Calculated properties

Formula  Space group  Case  Theory  Remark  Result  measured
rhombohedral As1 Se3 Si1  R-3  -  HSE06+D3  -  net magnetization 0.0 μ_B/atom  -
tetragonal Ag1 Ba1 Cu1 Si1 Te4  I-4  (211) slab  DFT-r2SCAN  -  E<sub>surf</sub> 0.3 J/m^2  -
Y2MnTe7  Cmmm  -  r2SCAN+rVV10  -  spectral width of the hyperbolic region 1.66 eV; chroma in the L*a*b* color space 12; color coordinate L* 67; a* 11; CIE b* 4; minimum ħω_p over polarizations 0.65 eV  -
hexagonal Ba1 Bi1 K1  P6<sub>3</sub>/mmc  (0001) slab  r2SCAN+rVV10  -  E<sub>vac</sub> − E<sub>VBM</sub> 2.9 eV  -
orthorhombic S1 V1  Cmcm  -  r2SCAN+rVV10  -  heat of formation -1.3 eV/atom  S1 V1 (phase not stated): formation enthalpy = -188 kJ/mol (298 K)
perovskite BaZrS<sub>3</sub>  -  -  r2SCAN+rVV10  -  shear modulus of elasticity 36 GPa; Young's modulus E 95 GPa  Young's modulus = 84.2 GPa (single crystal, nanoindentation)
tetragonal Ca1 Cu2 O4  I4<sub>1</sub>/a  -  DFT-HSE06  -  κ<sub>ph</sub>(300 K) along a from HSE06 Boltzmann transport calculations 12.82 W/m·K; κ<sub>L</sub> along b at 300 K (BTE, HSE06) 12.82 W/m·K; κ<sub>L</sub>,c (300 K, BTE, HSE06) 18.72 W/m·K; mean free path above which phonons carry half of the heat at 300 K (Boltzmann transport, HSE06) 54.4 nm; average isotopically pure lattice thermal conductivity at 300 K (BTE, HSE06) 14.96 W/m·K; 4ph share of the total scattering rate of heat-carrying phonons at 300 K (HSE06 phonon BTE) 3.9 %  -
cubic Ba3 Bi4  P2<sub>1</sub>3  temperature: 300, bands: hse06, carriers: holes, doping: 19  AMSET without the carriers' screening of phonons (r2SCAN's bands fitted to HSE06's, with spin-orbit coupling)  -  AMSET-calculated hole mobility μ<sub>h</sub> at 300 K 50 cm2/V·s; AMSET hole mobility along the second-best axis at 300 K 50 cm2/V·s; relative contribution of polar optical phonons to hole scattering in the pure crystal at 300 K 99 %; inverse hole lifetime due to polar phonons in the impurity-free crystal at 300 K 58.6 per ps; μ<sub>h</sub> (p = 10¹⁹ cm⁻³, 300 K, AMSET) 46 cm2/V·s; p-type conductivity at p = 10¹⁹ cm⁻³ and 300 K (AMSET) 73 S/cm  -
tetragonal Hf1 N3 Sc1 Zr1  I4mm  -  DFT-r2SCAN  -  shear modulus of elasticity 183 GPa; Young's modulus E 442 GPa  -
trigonal Al2 Ga3 La3 O14 Sn1  P321  -  DFT-r2SCAN  -  net magnetization 0.0 μ_B/atom  -
Y4ON3  Pm-3m  (100) surface  DFT-r2SCAN  -  E<sub>surf</sub> 1.2 J/m^2  -
tetragonal K1 Mn1 Te2  I-4m2  (112) slab  DFT-r2SCAN  -  E<sub>surf</sub> 0.2 J/m^2  -
cubic Bi1 Ra8 Sn3  Pm-3m  -  DFT-r2SCAN  the magnetic order is undecided  net magnetization 0.1 μ_B/atom  -
orthorhombic K1 Si1 Te4 Tl1 Zn1  I222  (110) slab  DFT-r2SCAN  -  E<sub>surf</sub> 0.2 J/m^2  -
ScCuBe4  Cmmm  (131) surface  DFT-PBEsol  -  E<sub>surf</sub> 2.3 J/m^2  -
V2CH2  P-3m1  -  DFT-PBEsol  -  density 5.37 g/cm³; DOS(E<sub>F</sub>) 0.53 per eV per atom  -